At the HSEsol level, CsTlWO4 (Pnma) shows a formation energy from the elements of -1.9 eV per atom. At the GGA-PBE level, N3UV (Pnma, No. 62) shows a magnetic moment per atom of 0.0 μB per atom. According to HSE, Au2MgO4 (I41/amd, No. 141) has a calculated E_g^dir of 3.43 eV. According to r²SCAN, CsAgCuF5 (C2/c) has a magnetic moment per atom of 0.0 μB per atom. According to the RPA on formation and cohesion (on PBEsol's orbitals), half-Heusler BiLaPt (F-43m, No. 216) has a ΔE_f^RPA of -1.08 eV per atom. According to r²SCAN, KLaMgSb2 (P3m1, No. 156) has a magnetic moment per atom of 0.0 μB per atom. According to G0W0@r2SCAN, AcIS (R-3m, No. 166) (start: r²SCAN) has a smallest direct quasiparticle gap from G0W0 on top of r2SCAN of 4.97 eV and an energy of the minimum direct gap above E_g in r²SCAN-based G₀W₀ of 0.12 eV. According to r²SCAN, CdHRh (P4/mmm, No. 123) has a shear elastic modulus of 48 GPa and an elastic modulus of 128 GPa. According to r2SCAN linear response, mean field, BaMnZnP2 (P42/mmc) has a mean-field Néel temperature T_N from linear-response theory of 776 K. According to r²SCAN, FeLi2O3 (Fdd2, No. 43) has a formation energy from the elements of -1.9 eV per atom. According to r²SCAN, F6KTi2 (P4/nmm, No. 129) has a magnetic moment per atom of 0.3 μB per atom. According to r2SCAN+rVV10, Bi2ClO4Sm (P4/mmm, No. 123) has a mean atomic volume of 17 A^3/atom. Experimentally, it has a volume of 16.90 Å³/atom (diffraction). At the r2SCAN+D4 level, O9P4 (R-3m, No. 166) shows a calculated VBM–CBM gap of 5.9 eV. At the HSE level, ClFPb (Fddd, No. 70) shows a magnetic moment per atom of 0.0 μB per atom. At the r²SCAN level, Cl5NaTi (P1, No. 1) shows a formation energy from the elements of -1.9 eV per atom. According to r2SCAN+U, F4MnSSr2 (P63/mmc, No. 194) has a mean atomic volume of 18 A^3/atom.